Simulation summary

- SnGe$_3$S$_4$ (Pm): mBJ computed energy gap 0.28 eV; vs experiment: Ge0.75Sn0.25S (Pnma): band gap = 1.4 eV (nanostructure, diffuse reflectance)
- AlInGa2Sb4 (P-4m2), 2 + 2 superlattice: DFT-PBE E$_f$ -0.14 eV per atom
- Li4BaNaSi2 (Pmm2), 1 + 1 superlattice: DFT-PBE mean atomic volume 22.9 Å3/atom
- MoSeTe, sheet, bilayer, parallel stacking, Se above a hollow site: DFT (LDA) (remark: doubtful) valence band maximum below the vacuum level 4.34 eV
- Bi2ScFeO6 (R3), 2 + 2 superlattice: DFT (LDA) highest spin magnetic moment among all atomic sites 4.085 μB
- ZnHgHf$_2$O$_6$ (R32), superlattice with a 1 + 1 repeat: MACE-MPA-0 (machine-learned potential) Voigt–Reuss–Hill shear modulus 75.57 GPa, aggregate Young's modulus Y (VRH) 198.0 GPa, highest Γ-point phonon frequency of the simulation cell 725.5 cm-1, Hill-averaged Poisson ratio 0.310, polycrystalline longitudinal sound velocity 5.405 km s⁻¹, transverse sound velocity v$_t$ of the polycrystalline aggregate 2.836 km s⁻¹
- InGaSe2, sheet, two layers, parallel, Se over In: r2SCAN+D3(BJ) computed smallest direct gap 1.455 eV
- InScSTe$_2$, sheet: PBE+D2 computed smallest direct gap 1.153 eV
- InGaS$_2$, sheet, 2L, parallel, top-layer S over bottom-layer Ga: PBE+D3(BJ) (remark: doubtful) electron affinity (EA) 4.30 eV
- AlInB$_2$N$_4$ (P3m1), superlattice with a 1 + 1 repeat: GW (G0W0 from PBE) computed energy gap 1.88 eV
- Co2Zn2O2TeSe (P3m1), 1 + 1 superlattice: SevenNet-l3i5 (machine-learned potential) mean atomic volume 17.6 Å3/atom
- Cd$_3$ZnTeSSe$_2$ (Pm), superlattice with a 2 + 2 repeat: PET-OMAD-S+D3(BJ) (machine-learned potential) mean atomic volume 26.2 Å3/atom